Calculated properties

RuCoSi (P-62m)
functional: DFT-PBEsol
cell parameter a: 6.707 Å
cell parameter along the c axis: 2.770 Å

MnSe2O6 (P21/c)
functional: DFT-r2SCAN
cell parameter a: 5.075 Å
lattice constant b: 6.774 Å
cell parameter along the c axis: 8.809 Å
conventional unit cell angle β: 124.3 deg
lab value: a = 5.061, b = 6.66 Å (single crystal, single-crystal X-ray diffraction, on the paper's own axes)

fluorite-type LuH2 (Fm-3m)
functional: DFT-PBE
cell parameter a: 5.017 Å
ρ_calc: 9.310 g/cc
average nearest-neighbor distance ⟨d_NN⟩: 2.172 Å
separation of the closest pair of atoms: 2.172 Å
lab value: a = 5.033 Å (cubic fluorite-type, powder), density = 9.22 g/cm³ (fluorite)

β-SnF2 (P212121)
functional: DFT-PBEsol
cell parameter a: 5.033 Å
lattice constant b: 5.065 Å
cell parameter along the c axis: 8.248 Å
ρ_calc: 4.950 g/cc
average nearest-neighbor distance ⟨d_NN⟩: 2.107 Å
separation of the closest pair of atoms: 2.106 Å
lab value: a = 4.989, b = 5.139, c = 8.478 Å (diffraction, on the paper's own axes); SnF2 (C2/c): density = 4.85 g/cm³ (293 K)

Pt3SSe5, sheet
functional: DFT (LDA)
cell parameter a: 3.638 Å
lattice constant b: 18.91 Å
thickness between the outermost atoms: 2.696 Å

rutile SnO2
functional: DFT-PBE
cell parameter a: 4.832 Å
cell parameter along the c axis: 3.243 Å
ρ_calc: 6.611 g/cc
average nearest-neighbor distance ⟨d_NN⟩: 2.092 Å
separation of the closest pair of atoms: 2.092 Å
lab value: a = 4.737, c = 3.186 Å (rutile, low temperature), density = 6.95 g/cm³ (298 K)

ordered W0.75Mo0.25O3 (P4mm)
functional: DFT-PBEsol
cell parameter a: 5.321 Å
cell parameter along the c axis: 7.876 Å

alpha-GeS
functional: rev-vdW-DF2
cell parameter a: 10.60 Å
lattice constant b: 3.685 Å
cell parameter along the c axis: 4.283 Å
lab value: a = 10.44, b = 3.65, c = 4.3 Å (diffraction, on the paper's own axes)